Simulation summary

Pb2TiSnO6 [Pmm2] by PBE (remark: doubtful: it includes the strain energy of another functional's geometry) => energy of formation -1.77 eV per atom
MgSiP2 (magnesium silicon diphosphide) [P3m1, No. 156] by r2SCAN => volume 21.3 Å³ per atom [experiment: MgSiP2 (I-42d): volume 20.65 Å³/atom (diffraction)]
Fe2PtNi [I4/mmm] by PBE => energy of formation -0.17 eV per atom
WV6N7 [R-3, No. 148] by r2SCAN => volume 8.9 Å³ per atom
InP [P63mc], on the lattice of InAs by PBEsol => elastic constant C44 24.98 GPa, Poisson's ratio (Hill average) 0.187, longitudinal speed of sound in a polycrystal 4.235 km/s, transverse speed of sound in a polycrystal 2.627 km/s, elastic Debye temperature 283.2 K [experiment: unstrained InP (F-43m): Poisson's ratio 0.36, transverse speed of sound 3.1 km/s, Debye temperature 420 K; unstrained InP (zincblende, F-43m): longitudinal speed of sound 5.13 km/s (300 K)]
Zr3S2Se4 [P-3m1, No. 164] by r²SCAN+D3(BJ) => volume 24.6 Å³ per atom
Ba2NbSnO6 [P4/mmm, No. 123] by r2SCAN (remark: doubtful) => density of states within about 0.2 eV of the Fermi level 0.253 states/eV per atom
Al3PAs2 [P3m1, No. 156], +4.5% shear strain between [11-20] and [0001] by PBE => theoretical band gap 1.23 eV